Computed values

formula, space group, case, theory, remark, top optical phonon [cm-1], expt.
MgMoRuIr, F-43m, on the lattice of MgTaRuIr, LDA, without LO-TO splitting, 328, -
SrAl2S4, "I422, no. 97", under biaxial strain of -0.8% in the (110) plane, r2SCAN+D3(BJ), without LO-TO splitting, 529, -
CuSnBi, "F-43m, no. 216", at 1.5 GPa, GAM, without LO-TO splitting, 123, -
I8BrCl3, "P1, no. 1", under biaxial strain of -2.25% in the (100) plane, HSE06+D3(BJ), without LO-TO splitting, 340, -
LiLaS2, "P-3m1, no. 164", -, SevenNet-0 (machine-learned potential), without LO-TO splitting, 290, -
ScTi2N3, P-3m1, -, PBEsol, without LO-TO splitting, 582, -
SnTeSe4, "C2/m, no. 12", -, rVV10, without LO-TO splitting, 213, -
NiCo3Si4, "R3, no. 146", -, PET-OMAD-S (machine-learned potential), without LO-TO splitting, 431, -
AgAu2, C2/m, -, EAM (force field), without LO-TO splitting, 153, -
SrMg2H6, P-31m, -1.5% biaxial strain in the (11-20) plane, HSE06, without LO-TO splitting, 1366, -
RbKAu2SeS, "Amm2, no. 38", under biaxial strain of +1% in the (001) plane, r2SCAN, without LO-TO splitting, 320, -
CrB4, "Immm, no. 71", uniaxially strained by +0.8% along [100], HSE06, without LO-TO splitting, 996, -
ordered Ga0.8In0.2, "C2/m, no. 12", -, PBEsol, without LO-TO splitting, 215, -
VWAuPt, Pmmm, -, HSE12s, without LO-TO splitting, 234, -
In4AlGaN6, Pm, +2% uniaxial strain along [100], r2SCAN, without LO-TO splitting, 679, -
K3H2F, "P-3m1, no. 164", -, vdW-DF-cx, without LO-TO splitting, 808, -
mazorite (Ba3P2O8), -, under +2.25% shear between [1-100] and [11-20], r2SCAN, without LO-TO splitting, 1045, "unstrained Ba3P2O8 (R-3m): highest zone-centre phonon 1043 cm⁻¹ (powder, Raman)"
Fr2WOCl5, "I4mm, no. 107", at 8 GPa, PET-MAD-S 1.6 (machine-learned potential), without LO-TO splitting, 944, -
Mg2PtSn, "P63/mmc, no. 194", -, PBEsol, without LO-TO splitting, 303, -
CrB-type TaB, -, under biaxial strain of -0.8% in the (001) plane, HSE06, without LO-TO splitting, 609, -
Cd3ZnS2Se2, R3m, -, r2SCAN, without LO-TO splitting, 315, -
In3GaP2Sb2, C2/m, on the lattice of In3GaAs2Sb2, r2SCAN, without LO-TO splitting, 207, -
RbKCd2As2, "P4mm, no. 99", -, r2SCAN, without LO-TO splitting, 173, -
TlF, "P4/nmm, no. 129", at 1 GPa, rVV10, without LO-TO splitting, 204, -
Ca2Zr3O8, C2/m, -, rigid-ion Morse (force field), without LO-TO splitting, 782, -
BaSrMg4In2Ga2, "Amm2, no. 38", -, PBEsol, without LO-TO splitting, 235, -
InAl6N7, "R3m, no. 160", uniaxially strained by +0.5% along [0001], r2SCAN, without LO-TO splitting, 880, -
AlS, "P63/mmc, no. 194", fixed GaS cell, HSE06+D3, without LO-TO splitting, 505, -
RbPbI3, "I4/mcm, no. 140", fixed CsPbI3 cell, r2SCAN, without LO-TO splitting, 111, -
Ca3Hg2Ga, "P4/mmm, no. 123", -, PBEsol, without LO-TO splitting, 177, -
SrIr2Si2, "I4/mmm, no. 139", -, HSE03, without LO-TO splitting, 403, -
β-Mg2Si, -, -, r2SCAN, without LO-TO splitting, 286, highest zone-centre phonon 267 cm⁻¹ (at 300 K)